ordered Sn0.5Ge0.5Te (Cmcm, No. 63)
functional: r2SCAN+rVV10
atomic volume: 29.6 Å^3/atom

RbH2OF (Pnma)
functional: DFT-PBEsol
atomic volume: 13.8 Å^3/atom

Cu4AuSn (C2, No. 5)
functional: PET-OMAD-S (machine-learned potential)
atomic volume: 14.0 Å^3/atom

ordered Mg0.25Cd0.75S (P-43m, No. 215)
functional: SCAN
atomic volume: 24.4 Å^3/atom

CsH2AsO4 (Fdd2, No. 43)
functional: DFT-r2SCAN
atomic volume: 15.9 Å^3/atom
observed: volume = 15.72 Å³/atom (diffraction)

LaLuO3 (R-3, No. 148)
functional: DFT-HSE06
atomic volume: 15.6 Å^3/atom

WRu3 (I4/mmm, No. 139)
functional: MACE-MPA-0 (machine-learned potential)
atomic volume: 14.5 Å^3/atom

hexagonal Na3P
functional: SevenNet-0 (machine-learned potential)
atomic volume: 23.9 Å^3/atom
observed: volume = 23.32 Å³/atom (165 K, diffraction)

Ti2Nb2In (C2/m, No. 12)
functional: PET-OMAD-S (machine-learned potential)
atomic volume: 17.9 Å^3/atom

BiSbS3 (C2/m, No. 12)
functional: vdW-DF2
atomic volume: 29.4 Å^3/atom

ordered Al0.75In1.25O3 (Imm2, No. 44)
functional: DFT-HSE06
atomic volume: 11.6 Å^3/atom

Ba2AgO2F (R-3m, No. 166)
functional: SevenNet-0+D3(BJ) (machine-learned potential)
atomic volume: 23.4 Å^3/atom

SnSi2O6 (C222, No. 21)
functional: DFT-r2SCAN
atomic volume: 16.2 Å^3/atom

Ca2Ni3O8 (C2/m, No. 12)
functional: DFT-PBEsol
atomic volume: 11.0 Å^3/atom

HfNAt (Pmmn)
functional: rVV10
atomic volume: 25.4 Å^3/atom

Zr2Ti3Si4 (P21/c, No. 14)
functional: DFT-PBEsol
atomic volume: 15.9 Å^3/atom

Ta2Nb5 (I4/mmm, No. 139)
functional: MACE-MPA-0 (machine-learned potential)
atomic volume: 18.3 Å^3/atom

Ni3In (P63/mmc, No. 194)
functional: DFT-r2SCAN
atomic volume: 12.7 Å^3/atom

AgCuAsO4 (I-4, No. 82)
functional: DFT-HSE06
remark: doubtful: it relaxed to a cell whose proportions differ from the given one's by over 8%
atomic volume: 14.5 Å^3/atom

ScOCl (Pmmn, No. 59)
functional: r2SCAN+rVV10
atomic volume: 18.4 Å^3/atom

ZrTaTiWC4 (Cm, No. 8)
functional: HISS
atomic volume: 10.8 Å^3/atom

hexagonal Pd2Ge (P-62m)
functional: r2SCAN+SOC
atomic volume: 15.0 Å^3/atom

MoPt5Cu4 (P4/mmm)
functional: r2SCAN+D3(BJ)-ATM
atomic volume: 13.7 Å^3/atom

Ba6Au3As2P (Immm, No. 71)
functional: DFT-r2SCAN
atomic volume: 31.3 Å^3/atom

Ag3BrI2 (Imm2)
functional: r2SCAN+D4
atomic volume: 33.2 Å^3/atom

MgVN2 (R-3m, No. 166)
functional: DFT-PBEsol
atomic volume: 9.0 Å^3/atom

SrCa2Ga (P4/mmm, No. 123)
functional: DFT-PBEsol
atomic volume: 34.4 Å^3/atom

KAgReBr5Cl (P1, No. 1)
functional: DFT-HSE06
atomic volume: 33.8 Å^3/atom

LaGe (P21/m)
functional: DFT-r2SCAN
atomic volume: 27.1 Å^3/atom
observed: LaGe (Cmcm): volume = 26.46 Å³/atom (diffraction)

HfTi2Te5Se (Cc, No. 9)
functional: r2SCAN+D3(BJ)
atomic volume: 27.5 Å^3/atom

Sr2Pb2Sb2O (I4mm)
functional: DFT-r2SCAN
atomic volume: 29.2 Å^3/atom

K2CeCuAgS4 (Cm, No. 8)
functional: DFT-r2SCAN
atomic volume: 23.7 Å^3/atom